DFT results

Task: estimate the GGA-PBE result for Cu$_2$MnRh$_2$ (P4/mmm).
Answer: largest spin moment on one atom 3.300 μB

Experiment gives InN (P63mc) a volume of 15.39 Å³/atom (diffraction).
Task: estimate the RPBE result for B1 indium(III) nitride.
Answer: volume 13 Å³ per atom

Q: What does GGA-PBEsol give for Si$_2$TiW (P-6m2) (remark: without LO-TO splitting)?
A: The highest zone-center phonon frequency is 424 cm⁻¹.

Task: estimate the PET-OMat-S (machine-learned potential) result for AgAu$_2$Sn (P-6m2).
Answer: elastic constant C11 73.58 GPa, elastic constant C12 73.05 GPa, elastic constant C13 65.18 GPa, elastic constant C33 137.9 GPa and elastic constant C44 22.48 GPa

Q: What does revTPSS give for PtCoGe2 (Pmc21)?
A: The density of states within about 0.2 eV of the Fermi level is 0.251 states/eV per atom.

Task: estimate the EAM (force field) result for Co$_2$Fe$_3$Pd$_2$ (R3m) (under uniaxial strain of -3.6% in the [0001] direction, other dimensions fixed).
Answer: energy relative to the unstrained cell 14.79 meV/atom and uniaxial stress, positive in tension -10.91 GPa

Task: estimate the SevenNet-l3i5 (machine-learned potential) result for HgZnSe2 (P3m1) (-2% uniaxial strain along [0001]).
Answer: lowest optical phonon at the zone centre (negative if imaginary) 32.85 cm⁻¹

Q: What does revPBE give for TaVN (P3m1)?
A: The density of states within about 0.2 eV of the Fermi level is 0.510 states/eV per atom and the mean Fermi velocity is 4.445 10⁵ m/s.

Task: estimate the EAM (force field) result for Ni (nickel) (I4/mmm).
Answer: energy relative to the fcc structure 107.8 meV/atom

Task: estimate the r2SCAN meta-GGA result for ordered Sn$_{0.5}$Ge$_{0.5}$ (Imm2).
Answer: formation energy 0.1 eV per atom

Q: What does GGA-PBE give for rutile-type chromium dioxide?
A: The density of states within about 0.2 eV of the Fermi level is 0.241 states/eV per atom and the spin polarisation near the Fermi level is 100 %.

In experiments on AgCl (Fm-3m) at ambient pressure, the melting point is 457.7 °C.
Task: estimate the r2SCAN meta-GGA result for rock-salt AgCl (Fm-3m) (at 4 GPa).
Answer: hole mass (harmonic mean over directions) 0.651 m_e and melting point 778.9 K

Q: What does GGA-PBE give for GaInO$_3$ (Cm)?
A: The shortest distance from Ga to its first shell of neighbours is 1.900 Å and the longest distance from Ga to its first shell of neighbours is 2.124 Å.

As measured, SrO (Fm-3m) has a = 5.16 Å (cubic) and a density of 5.1 g/cm³ (rock-salt).
Task: estimate the DFT-LDA result for rock salt strontia.
Answer: lattice constant a 5.079 Å, density 5.253 g/cm³, mean distance to the nearest neighbour 2.539 Å and shortest distance from Sr to another atom 2.539 Å

Q: What does r2SCAN meta-GGA give for B$_2$Co$_2$O$_7$Tl$_2$ (P-31c)?
A: The net magnetic moment is 0.0 μB per atom.

Task: estimate the GGA-PBE result for GeHfO$_8$Sn$_2$ (Imm2).
Answer: lattice constant a 6.713 Å, lattice constant b 6.747 Å, lattice constant c 6.319 Å, density 7.155 g/cm³ and mean distance to the nearest neighbour 1.991 Å

Task: estimate the GGA-PBEsol result for ordered Sr$_{0.5}$Ca$_{0.5}$RuO$_3$ (I-42m).
Answer: volume 12 Å³ per atom

Q: What does rev-vdW-DF2 give for LiInO2 (P4/mmm)?
A: The lattice constant a is 3.781 Å, the lattice constant c is 2.916 Å, the density is 6.124 g/cm³, the mean distance to the nearest neighbour is 2.015 Å, the shortest distance from Li to its first shell of neighbours is 1.890 Å and the longest distance from Li to its first shell of neighbours is 1.890 Å.

Q: What does PET-OMat-S+D3(BJ) (machine-learned potential) give for Br$_6$Cs$_2$SnZn (I4/m)?
A: The volume is 34 Å³ per atom.

Q: What does WC give for a 2D sheet of CrBr$_3$ (chromium(III) bromide)?
A: The electron affinity is 4.8 eV.

Task: estimate the PBE+U result for Mn$_2$O$_4$Pb (Ama2).
Answer: net magnetic moment 1.1 μB per atom

Task: estimate the r2SCAN+rVV10 result for K$_2$LiS$_4$V (Fddd) (+2% biaxial strain in (001), no Poisson relaxation).
Answer: hole mass (harmonic mean over directions) 1.809 m_e

Q: What does r2SCAN meta-GGA give for RhW (Pm-3m) (remark: doubtful: the cell isn't fully relaxed)?
A: The volume is 15 Å³ per atom.

Q: What does PBE+U give for EuCo3Al2 (P6/mmm)?
A: The net magnetic moment is 0.8 μB per atom.